First-principles data

* AuAlGeTe4 (I-4, tetragonal): HSE06+D3 V/N 28.8 Å3/atom
* TiPtSi (F-43m, cubic), temperature: 300: r²SCAN+rVV10 r2SCAN Boltzmann-transport lattice thermal conductivity κ_l along the best-conducting direction at 300 K 30.37 W/mK, direction-averaged phonon thermal conductivity of the isotopically pure crystal at 300 K from the Boltzmann transport equation with r2SCAN 31.79 W/mK, Γ_4ph/Γ_total of heat-carrying phonons (r2SCAN+vdW, 300 K) 3.0 %, phonon MFP at 50% of cumulative κ_L at 300 K from the Boltzmann transport equation with r2SCAN 110.9 nm, lattice thermal conductivity κ_a at 300 K from r2SCAN BTE calculations 30.37 W/mK, κ_L along b at 300 K (r2SCAN, phonon BTE) 30.37 W/mK
* Pb2Bi2Te2Se2S (P-3m1, trigonal): HSE06+D3 E_f -0.45 eV atom⁻¹
* Mg12Ti3CO13N (P3m1, trigonal): r2SCAN (remark: the magnetic order is undecided) largest site-resolved magnetic moment 0.33 Bohr magnetons, volume magnetization μ_0M 0.02 T, abs(P(E_F)) 35 %, energy gain of the FM state over the most stable alternative spin configuration 0.0 meV per magnetic atom
* dibismuth tetroxide (C2/c, monoclinic): r²SCAN, of the electrons alone, at long wavelengths optical anisotropy Δn 0.175, n 2.508
* NaSbSe2 (R-3m, rhombohedral), (10-14) surface plane: r2SCAN E_vac − E_VBM 4.50 eV
* ZnBe3Te4 (P-43m): r²SCAN+rVV10 ρ 5.26 g/cm3, decomposition energy ΔE_d (compound minus competing phases) 17 meV per atom, crystal binding energy relative to isolated atoms 3.38 eV atom⁻¹
* Na11AgAl4F24 (R3, rhombohedral), (0001) surface plane: r2SCAN (remark: may be polar) E_surf 0.64 J m⁻²
* 3R-AgScO2: r2SCAN V/N 13.8 Å3/atom
* Li2SrSiTe4 (P3_121, trigonal): r²SCAN+rVV10 V/N 31.1 Å3/atom
* RaPrCuS3 (Cmcm, orthorhombic), (130) surface plane: r²SCAN+rVV10 E_surf 0.59 J m⁻²
* Li3Ag3PbBr8 (R-3m, rhombohedral): r²SCAN+rVV10 E_f -1.04 eV atom⁻¹
* CaY4ReIr2AlH24 (R3m, rhombohedral): r²SCAN, of the electrons alone, at long wavelengths n 2.241, optical anisotropy Δn 0.018
* Sc4Si7 (P-6m2): r2SCAN theoretical band gap 0.00 eV
* CaGeN2 (Pca2_1, orthorhombic): Meep, on r²SCAN with the gap of HSE06 wire-grid polarizer extinction ratio at 193 nm 36.8 dB, wire-grid polarizer transmittance at 193 nm 22 %
* K3Sb7O9S3 (P63): r2SCAN net magnetic moment μ 0.00 μB per atom
* Li2Ca2Cu3Zn12 (R-3m, rhombohedral): r2SCAN modulus of rigidity (G) 45 GPa, modulus of elasticity 114 GPa
* Ti4C3 (C2/m): r2SCAN theoretical band gap 0.00 eV
* AgInSe2 (R3m): r²SCAN+rVV10 bulk modulus B 63 GPa [measured: AgInSe2 (chalcopyrite, I-42d): bulk modulus 42 GPa]
* SrAl2Te4 (I422, tetragonal): HSE06 theoretical direct gap E_g^dir 2.32 eV
* O3-NaScO2 (R-3m, rhombohedral): HSE06 V/N 11.7 Å3/atom [measured: volume 11.77 Å³/atom (diffraction)]
* aluminium nitride (Pmn2_1, orthorhombic), (001) surface plane: r2SCAN (remark: may be polar) E_surf 2.69 J m⁻²
* CdSc2S4 (Fd-3m, cubic): r²SCAN+rVV10 with independent particles and HSE06's gap, where absorption reaches 1 per μm E(α = 1 μm⁻¹) 2.19 eV
* Nb5TcNi2B6 (Cm, monoclinic): r2SCAN line resistivity at 8 nm linewidth and 300 K (square cross-section, r2SCAN with any spin-orbit coupling correction) 68.5 uOhm cm, electron transport relaxation time τ_tr at 300 K (Drude model, r2SCAN, incl. any SOC correction) 11.9 fs, Ziman resistivity ρ_e-ph at T = 77 K (r²SCAN plus SOC correction, if any) 4.45 uOhm cm, r2SCAN plasma energy including any spin-orbit correction 2.70 eV, phonon-limited TCR at 300 K 0.437 % per K, maximum-to-minimum directional resistivity ratio from r2SCAN with any spin-orbit coupling correction 1.32
* Mg2NbO2F3 (Pmn21): r2SCAN modulus of rigidity (G) 58 GPa, modulus of elasticity 140 GPa
* MoReOs6 (P-6m2, hexagonal): r2SCAN modulus of rigidity (G) 253 GPa, modulus of elasticity 629 GPa
* lanthanum monotelluride (P-6m2, hexagonal): PBEsol net magnetic moment μ 0.26 μB per atom
* MgZnBe3S5 (Imm2), temperature: 300, grain: 20: Boltzmann equation in PET-MAD, on a structure that the potential relaxed and DFT didn't proportion of lattice thermal conductivity due to interband phonon tunnelling at 300 K (Boltzmann transport, machine-learned interatomic potential) 0.56 %, Γ_4ph/Γ_total of heat-carrying modes (300 K, BTE, ML potential) 5.6 %, phonon mean free path at 50% cumulative lattice thermal conductivity at 300 K (BTE, machine-learning potential) 61.6 nm, κ_ph(300 K) along a from Boltzmann transport with a machine-learned force field 27.42 W/mK, κ_ph,b (300 K, MLIP + BTE) 28.04 W/mK, c-axis lattice thermal conductivity at 300 K from the Boltzmann transport equation with a machine-learned potential 11.90 W/mK
* CuGa2AsS2 (I-4m2, tetragonal): HSE06 theoretical direct gap E_g^dir 1.14 eV, bandgap calculated with spin–orbit coupling (SOC) 1.12 eV, ρ 4.67 g/cm3, decomposition energy ΔE_d (compound minus competing phases) 40 meV per atom
* AcBiO4 (Cmc2_1, orthorhombic): G0W0 from r²SCAN (with r²SCAN's spin-orbit coupling added) smallest direct bandgap in single-shot GW (G₀W₀) with spin–orbit effects 2.50 eV, theoretical G0W0+SOC direct–fundamental gap difference 0.08 eV
* Fe2TiO5 (Cmc21): r²SCAN+U V/N 11.4 Å3/atom [measured: Fe2TiO5 (C2/c): volume 10.43 Å³/atom (diffraction)]
* YAu8Sc7S16 (R-3m, rhombohedral): r²SCANh (remark: without LO-TO splitting) maximum zone-center phonon frequency (no LO-TO splitting) 431 cm⁻¹